DFT results

Formula, Symmetry, Functional, Atomic volume [Å³/atom], expt.
NaPO3 (sodium metaphosphate), No. 4, r²SCAN+rVV10, 13, NaPO3 (P21/c): volume 13.12 Å³/atom (diffraction)